We ran PBEsol+SOC on the (001) surface of LaFeSi2 (Cmcm) (4.0 Å film) and found that its surface formation energy is 1.6 J m⁻². We ran MACE-MPA-0 (machine-learned potential) on RuCo2NiRh2Al6 (Pmm2) and found that its heat of formation is -0.8 eV atom⁻¹. When a (010)-oriented surface of barium aluminum germanide (Ba3Al2Ge4) (C2/m) (8.7-Å-thick slab) is calculated with TASK, the work function is 2.7 eV. We ran PET-OMAD-S (machine-learned potential) on the Sc-Zr-Ga compound Sc2ZrGa2 (P4/mbm) and found that its C44 is 59.39 GPa, its Poisson's ratio from the Hill-averaged bulk and shear moduli is 0.287, its isotropic aggregate V_P is 4.882 km/s, its polycrystalline transverse sound velocity is 2.670 km/s and its Debye temperature from elastic constants is 329.8 K. We ran BEEF-vdW on a (110)-oriented surface of tantalum tungsten molybdenum nitride (Ta2WMo3N4) (P4mm) (8.5-Å-thick slab) and found that its work function is 4.0 eV. When a (101) film of tungsten germanide (WGe2) (around 12 angstroms thick, outermost germanium swapped out for arsenic) is calculated with LDA, the work function is 5.0 eV. We ran HSE06 on a neutral copper-on-iridium antisite defect in Ir-Cu compound IrCu7 (Fm-3m) (32-atom simulation cell) and found that its average DOS within approximately ±0.4 eV of the Fermi level is 0.262 states/eV per atom. We ran r²SCAN on the Nb-Ni-Pt compound Nb8Ni3Pt (I4mm) and found that its calculated band gap is 0.0 eV. We ran optPBE-vdW on the Y-Ir-Rh-Zn compound Y3Ir2RhZn3 (P-62m) and found that its average DOS within approximately ±0.4 eV of the Fermi level is 0.497 states/eV per atom. We ran SevenNet-l3i5 (machine-learned potential) on a neutral copper-on-tin antisite defect in Cu-In-Sn compound CuInSn (P4/nmm) (24-atom supercell, elemental reference states) and found that its formation energy E_f is 0.5 eV. We ran r²SCAN on the Ir-Al compound IrAl3 (Cmcm) and found that its V/N is 15 A^3/atom. When CrPd3Au2 (P2/m) is calculated with r²SCAN, the average DOS within approximately ±0.4 eV of the Fermi level is 0.815 states/eV per atom and the highest spin magnetic moment among all atomic sites is 3.664 μ_B. When substitutional cadmium on the copper site in rubidium copper tantalum selenide (Rb2CuTaSe4) (P-1) (substitution level 1/4) is calculated with HSE06 (remark: doubtful: the cell isn't fully relaxed), the substitutional energy is 1.4 eV. We ran PBEsol on the Y-Ru-Pt compound Y4RuPt3 (P4/mmm) and found that its lowest ω_opt(Γ) (< 0 if imaginary) is 43.75 cm^-1. When Hg2Zn3Se4Te (R3m) is calculated with LDA, the calculated band gap is 0.0 eV. We ran r2SCAN+D3(BJ) on the (100) surface of CaTaNO2 (I4/mcm) (10.9 Å film) and found that its calculated band gap is 2.0 eV. In the lab, bulk CaTaNO2 (alloy, Pnma) shows a band gap of 2.44 eV. When Ni substituting for Ge in hexagonal-diamond Ge (P63/mmc) (1 in 48) is calculated with r²SCAN (remark: doubtful), the substitutional energy is 1.1 eV. When a (110)-oriented surface of Ta-Nb-Ni compound TaNbNi (Fmmm) (8.4-Å-thick slab) is calculated with HSE06 (remark: doubtful: it includes the strain energy of another functional's geometry), the surface formation energy is 2.7 J m⁻². When Al5P2Sb3 (I-4m2) is calculated with mBEEF (remark: doubtful: it includes the strain energy of another functional's geometry), the heat of formation is -0.4 eV atom⁻¹. We ran r2SCAN+SOC on substitutional lithium on the zinc site (site 3 of 6) in Mg2Zn6S5Se3 (P3m1) (substitution level 1/18) (remark: doubtful: it includes the strain energy of another functional's geometry) and found that its substitutional energy is 0.4 eV. We ran LDA on a neutral phosphorus-on-gallium antisite defect (site 1 of 2) in indium gallium aluminum phosphide (In3Ga2Al3P8) (Pm) (32-atom supercell, elemental reference states) (remark: doubtful: it includes the strain energy of another functional's geometry) and found that its formation energy E_f is 2.3 eV. We ran r²SCAN on substitutional silver on the lead site (site 3 of 4) in lead tin sulfide (Pb4Sn3S7) (C2) (substitution level 1/8) and found that its calculated gap between the highest occupied and lowest unoccupied levels is 0.000 eV. We ran r²SCAN on substitutional iron on the aluminum site (next to 4 Al and 8 Ni) in Ni-Al compound Ni5Al3 (Cmmm) (substitution level 1/12) and found that its length of lattice vector a is 6.630 Å, its lattice parameter b is 7.366 Å, its unit-cell edge length c is 3.707 Å, its average distance from the dopant site to its 12 nearest neighbors is 2.535 Å and its relative change in mean atomic volume is -0.209 %. When substitutional selenium on the arsenic site (site 1 of 2) in magnesium hafnium arsenide (MgHfAs2) (R3m) (substitution level 1/32) is calculated with PBEsol, the average DOS within approximately ±0.4 eV of the Fermi level is 0.266 states/eV per atom.